Simulation summary

## cadmium(II) chloride in R-3m
r2SCAN+D4 results
remark: without LO-TO splitting
highest zone-center phonon frequency: 230 cm⁻¹

## half-Heusler TiPtSn in F-43m
HSE06 results
calculated band gap: 1.3 eV

## tetragonal magnesium hydride
B3LYP results
formation energy: -0.3 eV per atom
observed: formation enthalpy -75.3 kJ/mol (298.15 K)

## IrNb in P4/mmm
LAK results
volume: 16 Å³ per atom
observed: volume 15.68 Å³/atom (diffraction)